Calculated properties

| crystal | space group | case | functional | volume [Å³ per atom] | experiment |
|---|---|---|---|---|---|
| HfSn2SiO8 | Pmmm | +1% biaxial strain in the (001) plane | DFT-r2SCAN | 11 | - |
| tetragonal Pt₂Si | - | +2.4% (110) biaxial strain | DFT-PBEsol | 16 | unstrained Pt2Si (I4/mmm): volume 15.49 Å³/atom (diffraction) |
| Pb₂HfTiO₆ | P4/mmm | pressurized to 2 GPa | MACE-MPA-0 (machine-learned potential) | 13 | - |
| Ta₂VC₃ | I4/mmm | -0.75% (001) biaxial strain | PET-OMat-S (machine-learned potential) | 11 | - |
| TaTiRu2Co2 | Imm2 | -3% biaxial strain in the (010) plane | SevenNet-l3i5 (machine-learned potential) | 14 | - |
| Ba₂NbZrO₆ | P4/mmm | -1.5% (100) biaxial strain | DFT-PBEsol | 14 | - |
| Pb2Hg2SeTe3 | Cm | -1.2% uniaxial strain along [010] | SevenNet-0 (machine-learned potential) | 36 | - |
| FeI3 | P63/mcm | - | rev-vdW-DF2 | 31 | - |
| MoNb₃S₄Se₄ | P3m1 | - | PBE+D3(BJ) | 20 | - |
| Na₂SnWO₆ | R3̄ | -1.5% (0001) biaxial strain | PET-OMAD-S (machine-learned potential) | 12 | - |
| Cs₄HgCdTe₂ | R3̄m | - | DFT-PBE | 48 | - |
| defect chalcopyrite CdIn₂Se₄ | - | +2.4% (100) biaxial strain | DFT-PBE | 31 | - |
| zinc blende InSb | - | - | DFT-PBEsol | 36 | volume 33.85 Å³/atom (diffraction) |
| Na₂PtGeO₄ | P3̄m1 | - | DFT-PBEsol | 14 | - |
| BaPbTi₂O₆ | I4mm | - | DFT-PBE | 14 | - |
| Ni₃Zn₂Al | P4/mmm | - | PET-OMat-S (machine-learned potential) | 12 | - |
| Mg₂SnGeO₆ | R3 | -2% (112̄0) biaxial strain | rigid-ion Morse (force field) | 10 | - |
| InAlAsSb | Pmm2 | +3% (100) biaxial strain | PET-OMAD-S (machine-learned potential) | 29 | - |
| Ni₂AgAl | Fm3̄m | - | DFT (LDA) | 12 | - |
| GaAlN₂ | P3m1 | - | MACE-MPA-0 (machine-learned potential) | 11 | - |
| CdHgZn₂Se₄ | P3m1 | +2% (112̄0) biaxial strain | RPBE | 29 | - |
| CaHg₂P₂ | I4/mmm | - | PBE+D3(BJ) | 22 | - |
| BaPdCdGa₂ | P4/nmm | - | MACE-MPA-0 (machine-learned potential) | 24 | - |
| h-BN | P63/mmc | +2% biaxial strain in the (0001) plane | DFT (LDA) | 9 | unstrained BN (P63/mmc): volume 9.04 Å³/atom (diffraction) |
| Fe | Im3̄m | relaxed from Fmmm | DFT (LDA) | 10 | volume 11.73 Å³/atom (diffraction) |
| Re₃Mn₃Sn₂ | Pm | - | DFT (LDA) | 14 | - |
| HfTiRu₂O₈ | P2/m | - | PET-OMAD-S (machine-learned potential) | 11 | - |
| TeMoO₆ | Cmcm | - | PET-MAD-S 1.6 (machine-learned potential) | 14 | - |
| cubic perovskite GeTiO₃ | - | - | DFT-PBEsol | 11 | - |
| RbAu₃S₂ | C2/m | -0.75% uniaxial deformation along [010] | DFT-r2SCAN | 28 | - |
| Y₂ZnO₄ | R3m | - | MACE-MPA-0 (machine-learned potential) | 15 | - |
| Pb₂SiSe₄ | P2₁/c | -1.5% (001) biaxial strain | GFN1-xTB (tight binding) | 25 | unstrained Pb2SiSe4 (P21/c): volume 27.97 Å³/atom (diffraction) |